Simulation summary

Within PBE+D3(BJ), hexagonal WSSe (P-6m2) (P-6m2 ordered phase, 30% dissimilar pairs) is found to have an E − E(P63mc ordering) of 6.380 meV/atom.

Within DFT (PBE), rhombohedral MoNaO2 (R-3m) ((11-20) plane strained biaxially by +1.5%) is found to have a density of states within about 0.2 eV of the Fermi energy of 0.270 states/eV per atom and an average Fermi velocity of 6.185 10⁵ m/s.

Within PBE+D3(BJ), HfZrSe2Te2 (Pm) is found to have a shortest bond length from Hf to its first coordination sphere of 2.648 Å and a longest center-to-vertex distance in the Hf coordination polyhedron of 2.887 Å.

Within DFT (PBEsol), orthorhombic AlGaFe4B4 (Cmmm) (FM) is found to have a net spin moment of 0.51 μ_B/atom.

Si3CO8 (C2) was studied in DFT (PBE) (remark: without LO-TO splitting), where its top zone-centre optical mode equals 1162 cm^-1.

Experimentally, unstrained Ge (4-layer polytype, P63/mmc) has a highest zone-centre phonon of 299 cm⁻¹ (powder, Raman). Within PET-MAD-S 1.6 (machine-learned potential), hexagonal-diamond Ge (P63/mmc) ((0001) plane strained biaxially by -2.4%) (remark: without LO-TO splitting) is found to have a top zone-centre optical mode of 301 cm^-1.

trigonal Zn2HgCd3Se6 (P3m1) was studied in DFT (PBE), where its formation energy from the elements equals -0.56 eV atom⁻¹.

Experimentally, CuBr (F-43m) has a volume of 23.09 Å³/atom (diffraction). γ-CuBr was studied in GFN1-xTB (tight binding), where its volume equals 24.5 A^3/atom.

trigonal Al3Ga5N8 (P3m1) was studied in DFT (PBE), where its formation energy from the elements equals -0.78 eV atom⁻¹.

Within DFT (PBEsol), Cs3CoBr5 (I4/mcm) (spins alternating (101) planes) is found to have a net spin moment of 0.00 μ_B/atom.

monoclinic GaLiK4F8 (C2/m) was studied in PET-MAD-S 1.6 (machine-learned potential), where its volume equals 14.9 A^3/atom.

Within r2SCAN+D3(BJ), MgCdZn2O4 (Amm2) (+1.5% uniaxial strain along [010], other dimensions held) is found to have a calculated energy band gap of 1.14 eV.

LiAsF6 (R-3) was studied in mBJ, where its calculated minimum direct band gap equals 8.011 eV.

Within DFT (r2SCAN), orthorhombic W2GeSiO8 (Cmm2) (remark: doubtful: it includes the strain energy of another functional's geometry) is found to have a formation energy from the elements of -2.04 eV atom⁻¹.

Within DFT (r2SCAN), orthorhombic Hf7ZrSi8 (Pmmm) (at 8 GPa) is found to have a density of states within about 0.4 eV of the Fermi energy of 0.436 states/eV per atom.

rhombohedral Al3ScCu2O8 (R-3m) was studied in DFT (PBEsol), where its calculated energy band gap equals 0.00 eV.

Within HSE06@PBE, hexagonal ZnPbS2 (P63mc) (constrained to the PbZnSe2 lattice) is found to have a calculated minimum direct band gap of 2.034 eV.

Within DFT (PBE), SiO2 (P6322) (+2.4% biaxial strain in the (0001) plane, other dimensions held) (remark: doubtful) is found to have a reciprocal of the direction-averaged inverse hole effective mass of 1.727 m_0.

orthorhombic AlCoMoTi (Pmmm) ((010) plane strained biaxially by -3%) was studied in EAM (force field) (remark: doubtful: it relaxed to a cell whose proportions differ from the given one's by over 8%), where its lowest zone-center optical phonon frequency (negative if imaginary) equals 22.66 cm^-1.

trigonal AlAuAg2 (P3m1) (at 2.5 GPa) was studied in DFT (r2SCAN), where its volume equals 16.5 A^3/atom.

Within DFT (r2SCAN), HfZrSi3 (Cc) (-3.6% biaxial strain in the (001) plane, other dimensions held) is found to have an average nearest-neighbour interatomic distance of 2.525 Å, a shortest bond length from Si to its first coordination sphere of 2.418 Å and a longest center-to-vertex distance in the Si coordination polyhedron of 3.016 Å.

cubic Cr4C3N (Pm-3m) was studied in PET-OMat-S (machine-learned potential) (remark: not the ground state), where its Hill-averaged shear modulus GH equals 126.8 GPa, its E_VRH equals 318.5 GPa, its stiffness matrix element C11 equals 464.6 GPa, its stiffness matrix element C12 equals 93.76 GPa and its stiffness matrix element C44 equals 97.90 GPa.

monoclinic ScLaSi2O7 (C2) was studied in PBE0, where its calculated energy band gap equals 7.27 eV.

orthorhombic NbTaP2 (Imm2) was studied in RPBE, where its calculated energy band gap equals 0.00 eV.

trigonal CuAsPCl (P3m1) was studied in DFT-LDA, where its lowest zone-center optical phonon frequency (negative if imaginary) equals 44.90 cm^-1.

Na6LiAgS4 (C2/m) was studied in DFT (PBEsol), where its cell length a equals 14.04 Å, its b-axis lattice constant equals 6.795 Å, its c-axis length equals 6.381 Å, its D_calc equals 2.315 g/cm^3, its average nearest-neighbour interatomic distance equals 2.544 Å and its β (conventional cell) equals 116.1 °.

Within DFT (PBEsol), rhombohedral Al3GaO6 (R3) (ε_[11-20] = -2%, uniaxial) is found to have a volume of 8.8 A^3/atom.

Experiment gives AlN (F-43m) a highest zone-centre phonon of 646 cm⁻¹ (film, infrared spectroscopic ellipsometry). Within DFT (PBEsol), wurtzite AlN (ε_[11-20] = +0.75%, uniaxial) (remark: without LO-TO splitting) is found to have a top zone-centre optical mode of 713 cm^-1.

Within DFT (PBE), monoclinic HfO2 (P21/c) ((001) plane strained biaxially by +1%) is found to have a CBM effective mass of 1.50 m_0.

trigonal Sn3RbCs2I9 (P-3m1) was studied in DFT (PBE), where its cell length a equals 8.877 Å, its c-axis length equals 10.87 Å, its D_calc equals 4.141 g/cm^3 and its average nearest-neighbour interatomic distance equals 3.393 Å.

trigonal Se (P3121) (at 1.5 GPa) was studied in PBE+D3(BJ), where its lowest zone-center optical phonon frequency (negative if imaginary) equals 136.2 cm^-1.

monoclinic InBiO3 (C2/m) was studied in SevenNet-0 (machine-learned potential), where its formation energy from the elements equals -1.38 eV atom⁻¹.